Simulation summary

[LDA] S₂SeZn₃ [P3m1] (remark: without LO-TO splitting): highest optical phonon frequency at Γ = 350 cm^-1
[rSCAN] PtNi3Ge4 [Pm]: average DOS within approximately ±0.2 eV of the Fermi level = 0.307 states/eV per atom
[spline MEAM (force field)] β-Ti: volume = 17.5 A^3/atom; vs observed: volume = 17.68 Å³/atom (298 K, diffraction)
[GGA-PBEsol] HfN₆Nb₂Zr₃ [P3m1], -1% biaxial strain parallel to (0001): volume = 11.2 A^3/atom
[GGA-PBEsol] Hf3ZrO8 [P-42m], -3.6% biaxial strain in the (001) plane, other dimensions held: strain energy = 62.09 meV atom⁻¹, avg. in-plane stress (+ = tension) = -26.89 GPa
[GFN1-xTB (tight binding)] GeSn [P2/c]: volume = 20.3 A^3/atom
[r²SCAN] CoFe₃Pt₈ [P2/m] (remark: not the ground state): magnetic moment = 1.28 Bohr magnetons per atom
[PBE+D3(BJ)] GaIn₃Se₂Te₂ [P3m1], +1% [11̄00] uniaxial strain: strain energy = 0.422 meV atom⁻¹, uniaxial tensile stress (negative in compression) = 0.541 GPa
[GGA-PBE] Hf₃O₈Sn [P4/mmm]: electron band mass = 0.36 mₑ
[GGA-PBE] cubic perovskite KNiF3 [Pm-3m]: volumetric mass density = 3.857 g/cm3, average nearest-neighbour interatomic distance = 2.195 Å, cell parameter a = 4.054 Å, average distance from the Ni site to its 6 nearest neighbors = 2.027 Å; vs observed: density = 3.99 g/cm³ (perovskite), a = 4.018 Å (cubic perovskite)
[r²SCAN] Nb₂Ru₉Ta [Cmmm]: volume = 14.6 A^3/atom
[rSCAN] KLiNb₂O₆ [C2], (001) plane strained biaxially by +2.4%, remaining dimensions unchanged (remark: doubtful): harmonic mean of the directional hole effective masses = 1.977 mₑ
[revPBE] Ca₂Ni₆P₅ [I4/mmm], P = 2 GPa: calculated band gap = 0.00 eV
[Stillinger-Weber (force field)] HgSTe₅Zn₅ [P3m1]: elastic tensor component C44 = 20.08 GPa, isotropic Poisson ratio (VRH) = 0.339, longitudinal sound speed in the polycrystalline material = 3.784 km/s, transverse wave speed cT in a polycrystalline solid = 1.869 km/s, Debye characteristic temperature from elastic data = 206.9 K
[GGA-PBEsol] BaBr₃Cs [Pnma], in the CsPbBr₃ lattice: electron band mass = 0.77 mₑ
[PW91] AsHLi₄ [I4₁/a], -0.75% [001] uniaxial strain: harmonic mean of the directional hole effective masses = 0.962 mₑ
[GGA-PBE] SSeW, isolated sheet (remark: doubtful): electron affinity χ = 4.06 eV
[PBE+D3(BJ)] Sn5S3Se7 [Cm], +4.5% shear strain between [010] and [100]: strain energy = 4.732 meV atom⁻¹, σ_shear = 1.361 GPa
[PET-MAD-S 1.6 (machine-learned potential)] CdTe [P63/mmc]: Voigt–Reuss–Hill shear modulus = 4.65 GPa, E_Hill = 13.55 GPa, relative energy vs. the wurtzite polymorph = 186.6 meV atom⁻¹, isotropic Poisson ratio (VRH) = 0.455, longitudinal sound speed in the polycrystalline material = 2.846 km/s, transverse wave speed cT in a polycrystalline solid = 0.817 km/s; vs observed: CdTe (F-43m): shear modulus = 14 GPa (polycrystal, 298 K), Poisson's ratio = 0.4; CdTe (zincblende, F-43m): Young's modulus = 37 GPa, longitudinal speed of sound = 3.4 km/s (300 K), transverse speed of sound = 1.7 km/s (300 K)
[GFN1-xTB (tight binding)] As₂Ga₃P [Imm2]: volume = 23.5 A^3/atom
[GGA-PBEsol] Ga₃InO₆ [R3], -0.75% [0001] uniaxial strain: volume = 10.4 A^3/atom
[LDA (VWN)] IrRuCl6, sheet, +2% uniaxial strain along a shortest lattice vector: average DOS within approximately ±0.2 eV of the Fermi level = 0.896 states/eV per atom, spin polarisation near the Fermi level = -83.91 %, maximum site-projected spin moment = 0.581 Bohr magnetons
[PET-MAD-S 1.6 (machine-learned potential)] HgMgS₂ [R3m], +3% biaxial strain parallel to (0001): strain energy = 12.50 meV atom⁻¹, avg. in-plane stress (+ = tension) = 2.781 GPa
[HSE] antifluorite K₂Te, P = 1 GPa: calculated band gap = 2.97 eV
[PET-OMat-S (machine-learned potential)] Cl₆Cs₂CuSc [P3̄m1]: volume = 29.6 A^3/atom
[GGA-PBEsol] B2 RuSc [Pm3̄m]: volume = 16.0 A^3/atom; vs observed: volume = 16.43 Å³/atom (diffraction)
[HSE] TiPt2SeTe5 [P3m1]: calculated band gap = 0.00 eV
[r²SCAN] B₂MgS₆Sr₂ [C2/m] (remark: doubtful: it includes the strain energy of another functional's geometry): formation enthalpy = -1.41 eV atom⁻¹
[PET-MAD-S 1.6+D3(BJ) (machine-learned potential)] GeMgN₂ [P3m1], +4.5% [11̄00]/[0001] shear strain: strain energy = 4.993 meV atom⁻¹, σ_shear = 2.943 GPa
[r²SCAN] AlCl₄Cu [P4̄2c], +4.5% [001]/[110] shear strain: calculated smallest direct gap = 3.252 eV; vs observed: unstrained AlCl4Cu (P-42c): optical gap = 4.39 eV (powder, diffuse reflectance)
[GGA-PBE] SrCaCu2O4 [P4/mmm]: cell parameter a = 3.925 Å, lattice constant c = 6.693 Å, volumetric mass density = 5.133 g/cm3, average nearest-neighbour interatomic distance = 2.117 Å
[LAK] INV [Cmmm], P = 6 GPa: magnetic moment = 0.33 Bohr magnetons per atom